With HSE, we obtain for GaSbS4 in P2/m a calculated direct band gap of 1.36 eV. With HSE, we obtain for dolomite-type SrSn(BO3)2 a calculated direct band gap of 6.29 eV and a calculated band gap including spin-orbit coupling of 5.77 eV. Calculations on Li2CdGeO4 in Pmn2_1 with HSE yield a calculated direct band gap of 4.36 eV, a density ρ of 4.67 g/cm^3 and an energy above the lowest-energy combination of other phases of -41 meV/atom. With HSE, we obtain for Ag2HgSiSe2S2 in C2 a calculated direct band gap of 1.54 eV and a calculated band gap including spin-orbit coupling of 1.37 eV. With HSE, we obtain for Cs2SiSe4 in C2/m a calculated direct band gap of 2.90 eV. With HSE, we obtain for PbCu2O2 in C2/c a calculated direct band gap of 1.72 eV. In the lab, PbCu2O2 (C2/c) shows a band gap of 1.7 eV (powder, optical measurement). With HSE, we obtain for CsLi6NbO6 in R-3m a calculated direct band gap of 5.57 eV, a density ρ of 4.12 g/cm^3 and an energy above the lowest-energy combination of other phases of 30 meV/atom. With HSE, we obtain for CaAl2O4 in P21/m a calculated direct band gap of 6.89 eV.